Simulation summary

Calculations on C26H12F2N2O4 in P21/c (at 2 GPa) with rVV10 yield a mean atomic volume of 9 Å^3/atom. In the lab, C26H12F2N2O4 (P21/c) at ambient pressure shows a volume of 10.64 Å³/atom (295 K, diffraction).
With r2SCAN+rVV10, we obtain for TaNbN2 in P-3m1 (+1.5% biaxial strain in the (11-20) plane) a DOS near EF (about ±0.2 eV) of 0.229 states/eV per atom, a strain energy per atom of 9.335 meV/atom and an average in-plane stress (σxx + σyy)/2 (tensile > 0) of 9.615 GPa.
With r2SCAN, we obtain for Cd5MgSe4Te2 in P3m1 a mean atomic volume of 31 Å^3/atom.
Calculations on Si2WZr2 in P4/mbm (+2.4% isotropic strain within the (001) plane) with PBEsol (remark: doubtful) yield an index of refraction at 589 nm of 3.574.
With r2SCAN, we obtain for Co3NiSi4Zr4 in I-42m (+1% isotropic strain within the (001) plane) a computed electronic band gap of 0.0 eV.
Calculations on Ba2PtCu in R3m (-2.25% biaxial strain in the (0001) plane) with optB88-vdW yield a mean atomic volume of 36 Å^3/atom.
With WC, we obtain for Ag2GeHgS4 in I-42m (remark: doubtful: the gap is so narrow that the bands may be crossed or inverted) a computed Eg^dir of 0.085 eV.
Calculations on Ge3Pt2 in P63/mmc (cell parameters taken from Pt2Si3) with LDA yield a DOS near EF (about ±0.2 eV) of 0.317 states/eV per atom.
With HSE06, we obtain for GeIr2LaSi in I4mm (remark: without LO-TO splitting) a highest optical phonon frequency at Γ of 386 cm^-1.
With rev-vdW-DF2, we obtain for Ga2SeTe in P63mc (-0.8% isotropic strain within the (0001) plane) a strain energy per atom of 1.095 meV/atom and an average in-plane stress (σxx + σyy)/2 (tensile > 0) of -0.741 GPa.
Calculations on Ti2Al2C3 in C2/m (+2.25% shear strain between [001] and [010]) with r2SCAN yield a computed electronic band gap of 0.0 eV.
With HSE06, we obtain for AgBaBiSr in F-43m (-1% isotropic strain within the (111) plane) a mean atomic volume of 35 Å^3/atom.
Calculations on AsGaInP in Pmm2 (under 2 GPa) with QSGW yield a computed Eg^dir of 1.639 eV.
Calculations on MgCdTe2 in P-4m2 with PBEsol yield a mean atomic volume of 34 Å^3/atom.
With GAM, we obtain for BaSrCl4 in P4/mmm a lowest ω_opt(Γ) (< 0 if imaginary) of 52.56 cm^-1, an average ε∞ of 2.775, a directionally averaged long-wavelength refractive index of 1.666 and a birefringence (ne − no) of 0.000.
With PBEsol, we obtain for Ag2AlAu in P4/mmm a B0 of 128 GPa.